Calculated properties

compound	space group	case	theory	remark	result	measured
N5 Sc3 Y2(010) surface	No. 71	9.3-Å-thick slab	DFT (r2SCAN)	-	calculated electronic band gap 0.5 eV	-
Ir1 Mn3(0001) surface	No. 194	6.1-Å-thick slab	DFT (PBE)	doubtful	average nearest-neighbour interatomic distance 2.423 angstrom; slab thickness d between the centres of the outermost atoms 3.968 angstrom; minimum distance between any two atoms 2.390 angstrom	-
Al1 Ga1 In2 Sb4	No. 160	-	MACE-MPA-0 (machine-learned potential)	-	wavenumber of the lowest-lying optical phonon at the Brillouin zone centre (negative if imaginary) 30.79 cm-1	-
Hf1 Se8 Ti2 Zr1	No. 10	As at the Se position (site 3 of 4), site fraction 1/16	PBE+D3(BJ)	-	substitutional energy 1.7 eV	-
Hf1 O8 Zr3	No. 25	neutral O vacancy defect (site 6 of 6), 24-atom simulation cell, with respect to the elemental phases	DFT (PBEsol)	-	ΔEf 6.0 eV	-
As4 Si3	No. 215	-	DFT (PBE)	-	enthalpy of formation 0.0 eV/atom	-
Bi1 H6 Na1	No. 148	neutral Bi antisite on the Na site, -1.5% biaxial strain in the (0001) plane, 32-atom supercell	DFT (r2SCAN)	-	density of states within about 0.4 eV of the Fermi energy 0.110 states/eV per atom	-
Ni1 S1	No. 225	-	DFT (PBEsol)	-	density of states within about 0.2 eV of the Fermi energy 0.657 states/eV per atom; average vF 6.925 10⁵ m/s	-
C1 N1 Na1 O1	No. 160	neutral N vacancy defect, 52-atom simulation cell, with respect to the elemental phases	MACE-MPA-0 (machine-learned potential)	-	ΔEf 2.1 eV	-
4H-Au	P63/mmc	(0001) surface, 12.0 Å film	RPBE	-	density of states within about 0.2 eV of the Fermi energy 0.316 states/eV per atom	-
C3 Ta2 V1(010) surface	No. 15	4.6-Å-thick slab	DFT (PBE)	-	calculated electronic band gap 0.0 eV	-
C	-	isolated sheet	revTPSS	-	vacuum work function 4.1 eV	-
Mo2 W1	-	(001) thin film, thickness ≈ 13 Å, indexed as {110} in the underlying cubic cell, Co substituted for the outermost Mo	DFT (PBEsol)	-	average nearest-neighbour interatomic distance 2.514 angstrom; out-of-plane distance between the outermost atoms 10.34 angstrom; nearest-neighbour distance from a substitution site to the rest of the slab 2.416 angstrom	-
LaYAl2O6	Imm2	Pb substituting for Al, 1 in 8	DFT (PBE)	-	substitutional energy 8.9 eV	-
Hf1 O4 Si1	No. 65	-	PET-OMat-S+D3(BJ) (machine-learned potential)	-	atomic volume 10 Å³ per atom	Hf1 O4 Si1 (I41/amd): volume = 10.73 Å³/atom (diffraction)
inverse Heusler Mn2RuSi	No. 216	neutral Mn vacancy defect (next to 4 Mn and 4 Ru), calculated in a cell of 32 atoms	DFT (PBE)	doubtful: the cells may be in different spin or electronic states, so their differences needn't come from the stated change	average outward movement of the atoms coordinating the defect site -0.027 angstrom; largest atomic shift in the host crystal 0.091 angstrom	-
W2MoSi6	Immm	(001) surface, 19.4 Å film	SevenNet-0 (machine-learned potential)	-	E_surf 1.9 J m-2	-
C1 N1 Ti4(100) surface	No. 119	8.3-Å-thick slab	PET-OMAD-S (machine-learned potential)	-	E_surf 1.9 J m-2	-
Al1 Ga1 N2(110) surface	No. 123	16.6-Å-thick slab	HSE06@PBE	-	calculated electronic band gap 2.0 eV	-
Bi1 Sb2 Sc1 Se6	-	isolated sheet	DFT (r2SCAN)	-	lattice constant a 4.006 angstrom; lattice constant b 7.118 angstrom; out-of-plane distance between the outermost atoms 6.806 angstrom	-
Hf1 S4 Se2 Sn2	No. 8	isolated sheet, 1 layer thick	optB88-vdW	doubtful	ionisation energy 6.7 eV	-
TiSnSe4	Imma	-	DFT (r2SCAN)	-	density of states within about 0.4 eV of the Fermi energy 0.282 states/eV per atom	-
Cu1 La1 O4 Sr1	No. 107	-	DFT (LDA)	-	density of states within about 0.2 eV of the Fermi energy 0.246 states/eV per atom	-
PtAl	-	(001) film, about 10 Å thick, with Co for the outermost Al	DFT (PBE)	-	total magnetic moment per atom 0.3 μB/atom	-